Simulation summary

Task: estimate the r2SCAN+U result for CuNiO2 (space group I41/amd).
Answer: mean atomic volume 9 Å³ per atom

Q: What does r²SCAN give for AuAsF6 (space group R-3m)?
A: The mean atomic volume is 13 Å³ per atom.

Task: estimate the r²SCAN result for rhombohedral FeCo3S8 (space group R-3, No. 148).
Answer: mean atomic volume 14 Å³ per atom

Task: estimate the r2SCAN+D4 result for rhombohedral P4Br3Cl11 (space group R3, No. 146).
Answer: mean atomic volume 30 Å³ per atom

Task: estimate the r2SCAN+rVV10 result for CsClF4 (space group Immm).
Answer: mean atomic volume 18 Å³ per atom

Q: What does r²SCAN give for tetragonal ReV4As4 (space group I4/m, No. 87)?
A: The mean atomic volume is 16 Å³ per atom.

Task: estimate the GGA-PBE result for tetragonal IrPa2Sb4 (space group P-4m2, No. 115).
Answer: mean atomic volume 25 Å³ per atom

Task: estimate the GGA-PBE result for orthorhombic PtTmSi (space group Pnma, No. 62).
Answer: mean atomic volume 18 Å³ per atom

Task: estimate the r2SCAN+rVV10 result for 3R-TaSe2 (space group R3m).
Answer: mean atomic volume 22 Å³ per atom
Experiment gives TaSe2 (P63/mmc) a volume of 21.67 Å³/atom (diffraction).

Task: estimate the r²SCAN result for tetragonal FeCsF4 (space group I-42m, No. 121).
Answer: mean atomic volume 24 Å³ per atom

Task: estimate the r²SCAN result for tetragonal MgYTl2OF5 (space group I4mm, No. 107) (NM calculation).
Answer: mean atomic volume 15 Å³ per atom

Q: What does HSE give for A-type Lu2O3 (space group P-3m1, No. 164)?
A: The mean atomic volume is 13 Å³ per atom.
In experiments on Lu2O3 (I213), the volume is 13.94 Å³/atom (diffraction).